InAgBa<sub>2</sub>Te<sub>4</sub> (I-42m), neutral vacancy on the Ag sublattice by r2SCAN+rVV10 -> change in net magnetic moment per vacancy 0.00 μ_B
TaTeSe (P-3m1) by DFT (PBEsol) -> formation enthalpy -0.57 eV atom⁻¹
Be<sub>4</sub>ZnSe<sub>5</sub> (P2<sub>1</sub>) by DFT (r2SCAN) -> ε<sub>∞</sub> (r2SCAN) 5.75
SnSrSe<sub>2</sub> (C2/m) by r2SCAN+rVV10 -> theoretical E<sub>gap</sub> 1.11 eV
Au<sub>2</sub>Mn<sub>2</sub>OS<sub>3</sub> (P-6m2) by DFT (r2SCAN) -> bulk modulus B<sub>0</sub> 85 GPa
Sn<sub>3</sub>InNi<sub>4</sub>TaHf<sub>3</sub> (P-4m2) by DFT (r2SCAN) -> bulk modulus B<sub>0</sub> 143 GPa
Zn2TaN3 (Cmc21) by hybrid DFT (HSE06) -> theoretical lowest direct bandgap 3.55 eV, theoretical band gap including spin-orbit coupling 3.46 eV [expt.: Zn2TaN3 (alloy, P63mc): band gap 2.4 eV (film, UV-Vis absorption)]
Sc<sub>7</sub>Au<sub>6</sub>AgO<sub>14</sub> (P6<sub>3</sub>/m), (11-20) surface by DFT (r2SCAN) -> surface energy σ 0.98 J/m²